1. pyrochlore Gd2Hf2O7(1 1 0): PET-MAD, on structures that it relaxed and DFT didn't (remark: on (110), O next to Gd, H to Gd and O) MLIP activation barrier Ea for dissociation of adsorbed H2O at MLIP-optimized geometries 0.02 eV
2. RbNi2In9(20-21) (No. 191): r2SCAN meta-GGA (remark: on (20−21), nearest to Ni) activation barrier Ea for dissociative adsorption of H2(g) calculated with the r2SCAN functional 0.093 eV
3. beta-Ti3Au(1 1 0) (No. 223): r2SCAN meta-GGA vacuum work function 3.9 eV
4. antiperovskite Yb3SnO (No. 221): r2SCAN+rVV10 bulk modulus B 73 GPa
5. ScZn2Ge2 (No. 63): r2SCAN meta-GGA minimum anti-site pair energy 1.09 eV
6. NaLiAs2S4 (No. 1): HSE06 hybrid DFT calculated VBM–CBM gap 2.1 eV
7. Cu2ZnSiTe2Se2 (No. 5): r2SCAN+rVV10 calculated VBM–CBM gap 0.8 eV
8. Zn2Ga2O5 (No. 160): r2SCAN, of the electrons alone, at long wavelengths birefringence 0.008, index of refraction 2.017
9. Be4TeO7 (No. 216): HSE06 with spin-orbit coupling where it matters, over all directions effective mass of electrons 0.35 m₀
10. AuCu3-type YIn3 (No. 221): DFT (PBEsol) average volume per atom 24 A^3/atom; vs measured: volume 24.33 Å³/atom (diffraction)
11. orthorhombic MgGeN2 (No. 33): DFT (PBEsol) average volume per atom 12 A^3/atom
12. Ti4CH3 (No. 166): r2SCAN meta-GGA average volume per atom 10 A^3/atom